Simulation summary

1. orthorhombic MnCrVO₄ [Imma]: r2SCAN+U volume per atom 10.9 A^3/atom
2. tetragonal Cs₂V₂F₁₁ [I4/mmm]: r2SCAN+U volume per atom 19.9 A^3/atom
3. orthorhombic RbCuZrS₃ [Cmcm]: r2SCAN+rVV10 volume per atom 22.2 A^3/atom
4. orthorhombic Pd₂Tl [Pnma]: DFT (r2SCAN) volume per atom 17.4 A^3/atom
5. rhombohedral Sr₄Ni₂V₂O₁₁ [R3̄m]: r2SCAN+U volume per atom 13.2 A^3/atom
6. orthorhombic CsAuSb [Cmce]: DFT (r2SCAN) volume per atom 39.3 A^3/atom
7. rhombohedral LaMoN₃ [R3c]: r2SCAN+D4 volume per atom 13.0 A^3/atom
8. CrCl2 [I41/amd]: r2SCAN+U volume per atom 24.0 A^3/atom [observed: CrCl2 (Pnnm): volume 22.88 Å³/atom (diffraction)]